DFT results

formula	symmetry	case	theory	remark	result	observed
hexagonal AgAlCo2	P-6m2, hexagonal	-	GGA-PBE	doubtful	near-Fermi-level density of states (DOS, window half-width ≈ 0.2 eV) 1.123 states/eV per atom	-
monoclinic N2OSiTi	Cc, monoclinic	-	DFT-LDA	doubtful: it includes the strain energy of another functional's geometry	formation energy from the elements -2.11 eV per atom	-
rhombohedral NaO3Sb	R3c, rhombohedral	-	DFT-LDA	-	density 5.704 g/cm3; unit cell dimension a 5.419 Å	NaO3Sb (brizziite, R-3): density 4.95 g/cm³ (calculated from X-ray cell)
pseudobrookite MgO5Ti2	-	-	GGA-PBE	-	mh* (harmonic average over directions) 1.075 m_e	-
cubic CaO3Zr	Pm-3m, cubic	at 1.5 GPa	DFT-LDA	-	electron effective mass 0.49 m_e	-
rhombohedral AlInO6Zn3	R3m, rhombohedral	-1% biaxial strain in the (0001) plane	DFT-LDA	-	cell volume per atom 11.0 Å^3/atom	-
orthorhombic Na2O3Si	Cmc2_1, orthorhombic	-1.2% biaxial strain in the (010) plane	PET-MAD-S 1.6 (machine-learned potential)	-	cell volume per atom 12.5 Å^3/atom	unstrained Na2O3Si (Cmc21): volume 12.58 Å³/atom (diffraction)
orthorhombic AuCsSe	Cmcm, orthorhombic	-	TPSS	-	cell volume per atom 39.1 Å^3/atom	volume 35.34 Å³/atom (diffraction)
BiClTe	-	2D form, +1.6% uniaxial strain along a shortest lattice vector, other dimensions held	HSE06+D3(BJ)	doubtful	conduction band minimum below the vacuum level 3.98 eV	-
monoclinic Ge2Si2TiW	C2, monoclinic	-	GGA-PBEsol	-	density 8.341 g/cm3; ⟨dNN⟩ 2.541 Å; unit cell dimension a 4.749 Å; b 8.418 Å; c-axis lattice parameter 4.918 Å; conventional unit cell angle β 118.7 deg	-
hexagonal BiP	P-6m2, hexagonal	-	MACE-MPA-0 (machine-learned potential)	-	cell volume per atom 25.2 Å^3/atom	-
La2MnNiO6	Fm-3m	-	DFT-LDA	-	net magnetization 0.49 μB/atom	La2MnNiO6 (double perovskite, P21/c): saturation moment per atom 0.496 μB (ceramic, low temperature)
hexagonal BaH2InN	P-6m2, hexagonal	-	rev-vdW-DF2	-	density 4.045 g/cm3; ⟨dNN⟩ 2.347 Å; unit cell dimension a 3.692 Å; c-axis lattice parameter 9.324 Å; ⟨d⟩ from the Ba site to its 6 NNs 2.490 Å	-
RbKNb2O6	P4/mmm	-	GGA-PBEsol	-	Hill-averaged shear modulus GH 121.0 GPa; Young's modulus (Voigt–Reuss–Hill average) 299.3 GPa; stiffness matrix element C11 343.4 GPa; stiffness matrix element C12 143.9 GPa; stiffness matrix element C13 79.85 GPa	-
zinc-blende NV	-	-	WC	-	near-Fermi-level density of states (DOS, window half-width ≈ 0.2 eV) 1.076 states/eV per atom; average Fermi velocity 2.347 10⁵ m/s; energy difference ΔE vs. the rock salt (B1) structure 193.0 meV atom⁻¹	-
orthorhombic Ca2O6SnTi	Pmm2, orthorhombic	-	MACE-MPA-0 (machine-learned potential)	without LO-TO splitting	highest-frequency Γ mode without LO–TO splitting 744 cm-1	-
trigonal Cu2GaO4Sc	P-3m1, trigonal	-1.6% uniaxial strain along [0001]	GW (G0W0 from PBE)	-	calculated direct band gap 2.865 eV	-
tetragonal AlCu	P4/mmm, tetragonal	+0.75% biaxial strain in the (001) plane	GGA-PBEsol	-	lowest optical phonon frequency at Γ (imaginary shown as negative) 232.9 cm-1	-
TaNbC2	P-6m2	-	PET-OMat-S (machine-learned potential)	without LO-TO splitting	highest-frequency Γ mode without LO–TO splitting 655 cm-1	-
hexagonal C2SbV	P6_3mc, hexagonal	-	DFT-LDA	-	near-Fermi-level density of states (DOS, window half-width ≈ 0.2 eV) 0.559 states/eV per atom	-
monoclinic AlGaN3Y	Cm, monoclinic	-0.75% uniaxial strain along [001]	PET-MAD-S 1.6+D3(BJ) (machine-learned potential)	-	cell volume per atom 12.6 Å^3/atom	-
rhombohedral CGe4HfSi4	R3m, rhombohedral	-	GGA-PBEsol	-	cell volume per atom 18.8 Å^3/atom	-
orthorhombic OPb	Pmn2_1, orthorhombic	-	DFT-LDA	-	cell volume per atom 17.8 Å^3/atom	OPb (P4/nmm): volume 19.64 Å³/atom (2 K, diffraction)
orthorhombic Pb4SSe2Te	Pmm2, orthorhombic	-1.5% biaxial strain in the (001) plane	rev-vdW-DF2	-	cell volume per atom 29.5 Å^3/atom	-
Zn2SnO4	Pbam	+1% biaxial strain in the (001) plane	r²SCAN	-	calculated direct band gap 1.897 eV	-
orthorhombic GeSiTi2	Pmmm, orthorhombic	-	GGA-PBEsol	without LO-TO splitting	highest-frequency Γ mode without LO–TO splitting 367 cm-1	-
orthorhombic Hf3N4Ti	Cmmm, orthorhombic	+2% biaxial strain in the (100) plane, other dimensions held	MACE-MPA-0 (machine-learned potential)	-	E_strain 16.79 meV atom⁻¹; ⟨σ∥⟩ (tension positive) 11.43 GPa	-
trigonal CoRhRu	P3m1, trigonal	-	MACE-MPA-0 (machine-learned potential)	without LO-TO splitting	highest-frequency Γ mode without LO–TO splitting 238 cm-1	-
trigonal C4Hf3Zr3	P3m1, trigonal	-	r²SCAN+rVV10	doubtful: it includes the strain energy of another functional's geometry	formation energy from the elements -0.91 eV per atom	-
monoclinic GeO6Si2	C2, monoclinic	-0.75% biaxial strain in the (001) plane	PBE0@PBE	-	calculated electronic band gap 7.30 eV	-
monoclinic Hf5N8Zr3	Cm, monoclinic	-3% uniaxial strain along [010]	GGA-PBEsol	-	longest Zr bond length in the first coordination shell 2.313 Å; mean strain normal to the load axis 0.882 %	-
trigonal C2SiTi	P3m1, trigonal	+3% biaxial strain in the (0001) plane	r²SCAN	doubtful	electron effective mass 0.90 m_e	-